Calculated properties

Mg4Se2I3Br (Cm) by rVV10 → volume 28.0 Å³/atom
CrCa$_{3}$O$_{6}$ (R3) by r2SCAN → formation energy -2.59 eV/atom
Mo3Hf2Ta3C8 (P2/m) by MACE-MPA-0 (machine-learned potential) → formation energy -0.49 eV/atom
Cu$_{4}$PdSr (P$\bar{6}$m2), biaxially strained by +0.75% in the (0001) plane by AM05 (remark: doubtful: the k-mesh, or the interpolation on it, may be too coarse) → density of states within about 0.2 eV of the Fermi level 0.303 states/eV per atom
nickel(II) selenite (NiSeO$_{3}$) (Pnma), biaxially strained by -3% in the (001) plane by MACE-MPA-0 (machine-learned potential) (remark: not the ground state) → volume 11.1 Å³/atom
AlCoFe$_{2}$C (P4/mmm), at 6 GPa by rev-vdW-DF2+SOC → calculated band gap 0.00 eV
BiCsH (C2/m) by TASK → electron effective mass 0.70 m_e
Pb$_{3}$Te$_{2}$Br$_{2}$ (C2/m) by r2SCAN0 → calculated smallest direct gap 2.434 eV, median energy of the optical transitions 4.448 eV
ZnSnPbS$_{3}$ (I4mm) by r2SCAN → volume 23.8 Å³/atom
Sn$_{3}$In$_{3}$Pd$_{4}$ (P2/m) by PET-OMat-S (machine-learned potential) → energy relative to the P2/c order -1.952 meV/atom
N-diniobium pentoxide (C2/m) by HSE06 → electron effective mass 0.66 m_e [expt.: Nb2O5 (α): electron mass 4 m_e (oxygen-deficient, n-type, Seebeck effect)]
C16H10ZnN4O2 (P-1), at 1 GPa by r2SCAN+D3(BJ) → lowest optical phonon at the zone centre (negative if imaginary) -92.30 cm⁻¹
CsBaTeF (P4/nmm) by PET-MAD-S 1.6+D3(BJ) (machine-learned potential) → elastic constant C44 12.63 GPa, Poisson's ratio (Hill average) 0.280, longitudinal speed of sound in a polycrystal 2.930 km/s, transverse speed of sound in a polycrystal 1.621 km/s, elastic Debye temperature 166.3 K
TlMgSbBr6 (P-31m) by WC (remark: doubtful: it includes the strain energy of another functional's geometry) → energy relative to the P312 order 29.25 meV/atom
CuBa$_{2}$O$_{2}$Cl$_{2}$ (I4/mmm) by rev-vdW-DF2 → density of states within about 0.2 eV of the Fermi level 0.131 states/eV per atom
Ni$_{2}$CuSn$_{3}$ (R$\bar{3}$c) by SevenNet-l3i5 (machine-learned potential) → elastic constant C44 47.08 GPa, Poisson's ratio (Hill average) 0.405, longitudinal speed of sound in a polycrystal 3.862 km/s, transverse speed of sound in a polycrystal 1.544 km/s, elastic Debye temperature 199.0 K
FeB-type manganese monoboride, up-down-up-down spin configuration by r2SCAN (remark: doubtful: it includes the strain energy of another functional's geometry) → energy relative to the parallel start 295.4 meV per Mn atom
ordered H$_{3}$In$_{0.5}$Ga$_{0.5}$NF$_{3}$ (Cm), biaxially strained by -1% in the (001) plane by HSE06@PBE → calculated smallest direct gap 6.800 eV
Zr6NO (R-3) by PET-OMat-S (machine-learned potential) → volume 18.1 Å³/atom
Zn$_{2}$CaO$_{3}$ (P3m1), at 6 GPa by PET-OMat-S (machine-learned potential) → volume 13.4 Å³/atom
La$_{6}$O$_{6}$SeS$_{2}$ (P$\bar{3}$1m) by PBEsol → hole mass (harmonic mean over directions) 1.266 m_e
Nb$_{12}$Li$_{7}$O$_{24}$ (P$\bar{1}$) by r2SCAN → density of states within about 0.4 eV of the Fermi level 0.365 states/eV per atom
A15 Mo$_{3}$Ge (Pm$\bar{3}$n) by r2SCAN → longitudinal speed of sound in a polycrystal 6.515 km/s, transverse speed of sound in a polycrystal 3.587 km/s, elastic Debye temperature 482.5 K [expt.: Debye temperature 510 K (polycrystal, calorimetric, low-temperature specific heat)]
GaRh$_{3}$C (Pm$\bar{3}$m) by r2SCAN+rVV10 → volume 12.8 Å³/atom
Y4Co3Zn (Pmm2) by PBEsol → longest distance from Y to its first shell of neighbours 3.155 Å
Au6Sn2Bi3Sb (Amm2), +1.6% uniaxial strain along [001], other dimensions held by PBEsol → density of states within about 0.4 eV of the Fermi level 0.434 states/eV per atom, energy relative to the unstrained cell 2.905 meV/atom, uniaxial stress, positive in tension 2.293 GPa
Pd$_{2}$USi$_{2}$ (I4/mmm), biaxially strained by +2.4% in the (001) plane by r2SCAN (remark: doubtful: the cell isn't fully relaxed) → magnetic moment 0.00 μB/atom
Hg2Be5S7 (I-4m2) by r2SCAN (remark: doubtful) → mean electronic relative permittivity 6.257, long-wavelength refractive index (mean over directions) 2.502
Ni$_{4}$Ru$_{2}$WNbSi$_{10}$ (C2) by r2SCAN → mean distance from the Nb site to its 4 nearest neighbours 2.473 Å
ordered Au$_{2}$Cd$_{0.5}$Hg$_{0.5}$Br$_{4}$ (Amm2) by r2SCAN (remark: doubtful: two programs disagree under PBEsol) → calculated band gap 1.77 eV
AlSiO$_{3}$ (P$\bar{3}$1m), uniaxial strain ε = -2% along [1$\bar{1}$00] by PBEsol → volume 10.7 Å³/atom
In$_{2}$MnS$_{2}$Se$_{2}$ (C2), uud state by PBEsol → magnetic moment 0.24 μB/atom